Calculated properties

Mg2Er in Fd-3m, #227 | DFT-PBEsol | atomic volume: 26.0 Å3/atom; vs experiment: Mg2Er (P63/mmc): volume 25.20 Å³/atom (diffraction)
Cu in R-3m | DFT-r2SCAN | atomic volume: 11.5 Å3/atom; vs experiment: Cu (Fm-3m): volume 11.58 Å³/atom (diffraction)
ordered SrS0.2Se0.8 in I4/mmm, #139, at 1 GPa | PET-MAD-S 1.6 (machine-learned potential) | atomic volume: 29.6 Å3/atom
BeZnGe2P2As2 in P1, #1 | DFT-PBEsol | atomic volume: 19.6 Å3/atom
SrCaAlGa in F-43m | HSEsol | atomic volume: 26.8 Å3/atom
Pb2SnSe3 in P21/m, #11 | DFT (LDA) | atomic volume: 27.0 Å3/atom
Sc2AsTe in P63/mmc, #194, -3% biaxial strain in the (0001) plane | PET-OMat-S (machine-learned potential) | atomic volume: 22.2 Å3/atom
chalcopyrite zinc silicon nitride, at 3 GPa | DFT-r2SCAN | atomic volume: 10.1 Å3/atom
Cs2SrSnCl6 in Fm-3m, #225 | DFT-r2SCAN | atomic volume: 35.7 Å3/atom
Cd3Te2Se in Cm, #8 | DFT-HSE06 | atomic volume: 33.1 Å3/atom
HfTi2SiC4 in P3m1 | DFT-PBEsol | atomic volume: 12.8 Å3/atom
Mg2Cu6B in Fm-3m | rSCAN | atomic volume: 12.5 Å3/atom
MgLaCuZn in F-43m, #216 | DFT-PBEsol | atomic volume: 20.4 Å3/atom
ordered Ta0.5Nb0.5SiAs in P4mm, #99 | rev-vdW-DF2 | atomic volume: 16.4 Å3/atom
LiLuS2 in R-3m, #166 | DFT-r2SCAN | atomic volume: 19.3 Å3/atom
Ni3Ga2Al in P4/mmm, #123 | PET-OMat-S (machine-learned potential) | atomic volume: 12.2 Å3/atom
K2SO4 in I4/mmm | DFT-PBEsol | atomic volume: 12.6 Å3/atom; vs experiment: K2SO4 (Pnma): volume 15.22 Å³/atom (100 K, diffraction)
ZnIn4As4Se in R3m, #160 | DFT-r2SCAN | atomic volume: 27.5 Å3/atom
Na2MoO2S2 in C2/c, #15 | DFT-HSE06 | atomic volume: 21.8 Å3/atom
CaNi2Cd in R-3m | DFT-r2SCAN | atomic volume: 19.6 Å3/atom
Sr3In2As4 in C2/m, #12 | DFT-r2SCAN | atomic volume: 30.3 Å3/atom
Al2B3N5 in I-4m2, #119 | DFT-PBEsol | atomic volume: 7.5 Å3/atom
RbGeH3 (germylrubidium) in R3m, #160 | DFT (LDA) | atomic volume: 15.6 Å3/atom
hexagonal zinc telluride in P63mc, #186, +1.2% biaxial strain in the (10-10) plane | PET-MAD-S 1.6 (machine-learned potential) | atomic volume: 29.0 Å3/atom; vs experiment: unstrained ZnTe (P63mc): volume 27.59 Å³/atom (diffraction)